Simulation summary

Task: estimate the HSEsol result for AlB2-type ZrB2 (space group #191).
Answer: V/N 10.0 A^3/atom
Experimentally, it has a volume of 10.18 Å³/atom (diffraction).

Q: What does DFT (PBEsol) give for ZnLiAgGeTe4 (space group #82)?
A: The V/N is 29.1 A^3/atom.

Task: estimate the PET-OMat-S (machine-learned potential) result for Bi2ZrTi3P2 (space group #156) (P3m1 ordered phase, 27% dissimilar pairs).
Answer: V/N 19.8 A^3/atom

Q: What does DFT (PBEsol) give for Cd6SnS3Se4 (space group #160)?
A: The V/N is 21.7 A^3/atom.

Q: What does r2SCAN meta-GGA give for InCs2Sb (space group #11) (-0.5% uniaxial deformation along [010])?
A: The V/N is 49.6 A^3/atom.

Task: estimate the Stillinger-Weber (force field) result for ordered CdSe0.5Te0.5 (space group #115).
Answer: V/N 30.7 A^3/atom

Q: What does EAM (force field) give for Ti2Ni7 (space group Fmmm)?
A: The V/N is 12.3 A^3/atom.

Task: estimate the PET-OMat-S (machine-learned potential) result for ordered In0.75Al0.25Sb (space group #42).
Answer: V/N 34.8 A^3/atom

Task: estimate the DFT (PBEsol) result for Pd2Rh3 (space group #166).
Answer: V/N 13.9 A^3/atom

Task: estimate the HSE06 hybrid DFT result for AlMn2B2 MAB phase (space group #65) (-1% uniaxial deformation along [001]).
Answer: V/N 8.7 A^3/atom
Measurements on unstrained AlMn2B2 (Cmmm) find a volume of 9.35 Å³/atom (diffraction).

Task: estimate the DFT (PBEsol) result for AlPtCoTi (space group #51) (+0.75% uniaxial deformation along [010]).
Answer: V/N 13.6 A^3/atom

Task: estimate the HSE06 hybrid DFT result for Au4Pt2Ca (space group #139) (+2.4% uniaxial deformation along [110]).
Answer: V/N 18.8 A^3/atom

Q: What does DFT (PBEsol) give for TlLa2NaSe4 (space group #10)?
A: The V/N is 29.6 A^3/atom.

Q: What does MS-PBEl give for Hg2ZrSb (space group #119)?
A: The V/N is 22.1 A^3/atom.

Q: What does r2SCAN meta-GGA give for FeRuMg2O6 (space group #146) (R3 ordered phase, 23% dissimilar pairs) (remark: doubtful)?
A: The V/N is 10.4 A^3/atom.

Task: estimate the MEAM (force field) result for FeCo4Ni8 (space group C2/m).
Answer: V/N 11.1 A^3/atom